Simulation summary

At the r2SCAN meta-GGA level, Zr2GeO6 (space group C2/c) shows a computed direct gap Eg^dir of 4.68 eV.

At the HSE06 hybrid DFT level, Cs2Hg2TeS2 (space group Amm2, #38) shows a computed direct gap Eg^dir of 2.97 eV and a computed electronic band gap Eg with SOC included of 2.77 eV.

According to HSE06 hybrid DFT, Mn2MoO6 (space group P-1, #2) has a computed direct gap Eg^dir of 3.18 eV and a ρ of 4.97 g/cm3.

According to r²SCAN+U, YFeSc2O6 (space group Ibca, #73) has a computed direct gap Eg^dir of 2.88 eV.

According to r²SCAN+rVV10, AuInMoS4 (space group P2, #3) has a computed direct gap Eg^dir of 1.10 eV.

According to HSE06 hybrid DFT, Li4OF2 (space group R-3m, #166) has a computed direct gap Eg^dir of 6.49 eV.

According to HSE06 hybrid DFT, zirconium titanate (space group Pca21, #29) has a computed direct gap Eg^dir of 4.64 eV. Experiment gives ZrTiO4 (alloy, Pbcn) a band gap of 3.65 eV (diffuse reflectance at room temperature).

At the r²SCAN+rVV10 level, PbSnSe3 (space group Pnma, #62) shows a computed direct gap Eg^dir of 0.38 eV.

At the r2SCAN meta-GGA level, BaAlRhO4 (space group R-3, #148) shows a computed direct gap Eg^dir of 2.16 eV.

At the HSE06 hybrid DFT level, (ClO2F)2·HF (space group P1, #1) shows a computed direct gap Eg^dir of 4.84 eV.

According to r2SCAN meta-GGA, AgInI4 (space group I-4) has a computed direct gap Eg^dir of 2.40 eV.

According to r²SCAN+U, CuNiCoFeO4 (space group Pm) has a computed direct gap Eg^dir of 0.96 eV.